[hybrid DFT (HSE06)] scheelite-type SmVO4: formation energy per atom = -3.09 eV atom⁻¹
[DFT (r2SCAN)] hexagonal Na3Ba3Au2 [P-62m, no. 189]: formation energy per atom = -0.40 eV atom⁻¹
[DFT (r2SCAN)] InGaSb2 [I-42d]: formation energy per atom = -0.23 eV atom⁻¹
[r²SCAN+rVV10] orthorhombic Sr3Ni4As4 [Immm, no. 71]: formation energy per atom = -0.65 eV atom⁻¹
[r²SCAN+rVV10] tetragonal Sc2GeSe [I41/amd, no. 141]: formation energy per atom = -1.45 eV atom⁻¹
[hybrid DFT (HSE06)] monoclinic Li5GaGe2O8 [Cc, no. 9]: formation energy per atom = -2.06 eV atom⁻¹
[DFT (r2SCAN)] rhombohedral ErAuAl4Si2 [R-3m, no. 166]: formation energy per atom = -0.44 eV atom⁻¹
[DFT (r2SCAN)] tetragonal YAu2Si2 [I4/mmm, no. 139]: formation energy per atom = -0.60 eV atom⁻¹
[hybrid DFT (HSE06)] Zn2SeS [R3m]: formation energy per atom = -0.91 eV atom⁻¹
[DFT (r2SCAN)] orthorhombic Y2Rh3Sn5 [Cmc21, no. 36]: formation energy per atom = -0.76 eV atom⁻¹
[DFT (r2SCAN)] Pd2Si [P-62m]: formation energy per atom = -0.68 eV atom⁻¹ [measured: formation enthalpy -240.2 kJ/mol]
[hybrid DFT (HSE06)] rhombohedral CaAl2Sb2O7 [R32, no. 155]: formation energy per atom = -2.37 eV atom⁻¹
[hybrid DFT (HSE06)] columbite-type MgV2O6: formation energy per atom = -2.48 eV atom⁻¹ [measured: MgV2O6 (C2/m): formation enthalpy -2202 kJ/mol, or -2.536 eV/atom (298 K)]
[DFT (r2SCAN)] hexagonal Zr5Sn4 [P63/mcm, no. 193]: formation energy per atom = -0.65 eV atom⁻¹
[DFT (r2SCAN)] LaIn2Bi [P4/mmm]: formation energy per atom = -0.62 eV atom⁻¹
[DFT (r2SCAN)] Ba2AgScO4 [P4/mmm]: formation energy per atom = -2.71 eV atom⁻¹
[DFT (r2SCAN)] YNiB4 [I4/mmm]: formation energy per atom = -0.63 eV atom⁻¹
[DFT (r2SCAN)] stannite-type Cu2ZnSnS4: formation energy per atom = -0.57 eV atom⁻¹ [measured: Cu2ZnSnS4 (I-4): formation enthalpy -467.6 kJ/mol]
[hybrid DFT (HSE06)] tetragonal SrZnCl4 [I41/a, no. 88]: formation energy per atom = -1.99 eV atom⁻¹
[r²SCAN+rVV10] tetragonal Ag2CuSbS4 [I-4, no. 82]: formation energy per atom = -0.21 eV atom⁻¹
[r²SCAN+rVV10] orthorhombic Sb2TeS2 [Pnma, no. 62]: formation energy per atom = -0.22 eV atom⁻¹
[DFT (r2SCAN)] trigonal LaMg4Ir [P3221, no. 154]: formation energy per atom = -0.30 eV atom⁻¹
[DFT (r2SCAN)] orthorhombic Ca3Pd2Ga9 [Immm, no. 71]: formation energy per atom = -0.60 eV atom⁻¹
[r²SCAN+rVV10] 24R-SiC: formation energy per atom = -0.32 eV atom⁻¹ [measured: SiC (3C, F-43m): formation enthalpy -62.7 kJ/mol (298 K)]
[DFT (r2SCAN)] orthorhombic Sr2RhO3 [Immm, no. 71]: formation energy per atom = -2.30 eV atom⁻¹
[DFT (r2SCAN)] tetragonal Pt6ZnIn [P4/mmm, no. 123]: formation energy per atom = -0.39 eV atom⁻¹
[DFT (r2SCAN)] rhombohedral Zn3Al2S6 [R3, no. 146]: formation energy per atom = -1.10 eV atom⁻¹
[DFT (r2SCAN)] BaAg2Ga [R-3m]: formation energy per atom = -0.27 eV atom⁻¹
[r²SCAN+rVV10] orthorhombic SiP [Cmc21, no. 36]: formation energy per atom = -0.17 eV atom⁻¹ [measured: formation enthalpy -62 kJ/mol, or -0.321 eV/atom (298 K, relative to white phosphorus)]
[DFT (r2SCAN)] Y4InTe3 [Cmmm]: formation energy per atom = -1.33 eV atom⁻¹
[r²SCAN+D4] monoclinic GeMo7S16 [Cm, no. 8]: formation energy per atom = -0.78 eV atom⁻¹
[DFT (r2SCAN)] Ba2GeS4 [P21/m]: formation energy per atom = -1.72 eV atom⁻¹